We ran PET-OMat-S (machine-learned potential) on Bi1 In2 Ni6 Sb1 Sn4 [P1] and found that its enthalpy of formation is -0.2 eV per atom.
When Mn2PtIn3 [P4/mmm] is calculated with MACE-MPA-0 (machine-learned potential), the second-order elastic constant C44 is 40.20 GPa, the Poisson's ratio νH in the Hill approximation is 0.330, the vL (polycrystal) is 3.374 km s⁻¹, the aggregate shear-wave velocity VS is 1.702 km s⁻¹ and the elastic-constant Debye temperature TD is 217.1 K.
We ran r2SCAN meta-GGA on Cd2 Hg3 S2 Te3 [Imm2] (at 6 GPa) and found that its N(E) within ~0.2 eV of EF is 0.317 states/eV per atom.
When Cs2 F6 Tc1 [P-3m1] is calculated with r2SCAN meta-GGA, the volume is 19 Å^3/atom. In the lab, Cs2 F6 Tc1 (P-3m1) shows a volume of 18.66 Å³/atom (200 K, diffraction).
When beta-MoGe2 [I4/mmm] (+1.2% biaxial strain in the (100) plane) is calculated with PET-OMat-S (machine-learned potential), the volume is 16 Å^3/atom. Measurements on unstrained MoGe2 (Pnma) find a volume of 15.65 Å³/atom (diffraction).
When Al1 Ga1 S3 [R3m] is calculated with N12 (remark: doubtful), the mh* (harmonic average over directions) is 0.653 m0.
We ran r2SCAN meta-GGA on Al1 La1 Si2 [P-3m1] and found that its N(E) within ~0.2 eV of EF is 0.290 states/eV per atom.
When Rb2NbO3F [I4mm] is calculated with DFT (PBEsol), the lowest ω_opt(Γ) (< 0 if imaginary) is -39.42 cm-1, the ⟨ε∞⟩ is 3.857, the orientationally averaged refractive index in the long-wavelength limit is 1.964 and the birefringence (ne − no) is -0.353.
We ran DFT (PBEsol) on As1 Hf3 P1 [Cmcm] and found that its enthalpy of formation is -0.9 eV per atom.
When Cr3Si-type Nb3Pt is calculated with PBEsol+DMFT, the largest paramagnetic-state d-shell local moment at long times is 0.138 μ_B, the largest instantaneous d-shell moment m_inst is 1.738 μ_B and the quasiparticle mass enhancement is 1.128.
We ran BLYP on Nb3Au4 [I4/mmm] and found that its calculated energy band gap is 0.0 eV.
We ran DFT (PBEsol) on Ag2HgSiS4 [Pmn21] (-4.5% biaxial strain in the (001) plane) and found that its volume is 21 Å^3/atom.
When C6H16Al2Cl4N2 [P-1] (at 1 GPa) is calculated with r2SCAN+D3(BJ) (remark: without LO-TO splitting), the maximum zone-center phonon frequency (no LO-TO splitting) is 3150 cm-1.
When Hf4 S7 Se3 Sn1 [P3m1] is calculated with evGW0@r2SCAN, the calculated energy band gap is 1.4 eV.
We ran GAM on TiNi5Cu2 [I4/mmm] (+1.6% biaxial strain in the (001) plane) and found that its volume is 12 Å^3/atom.
We ran r2SCAN+rVV10 on As1 Cr1 S2 [C2/m] (cell parameters taken from CrSbS2) and found that its N(E) within ~0.4 eV of EF is 0.280 states/eV per atom and its maximum atom-resolved spin moment is 2.866 μ_B.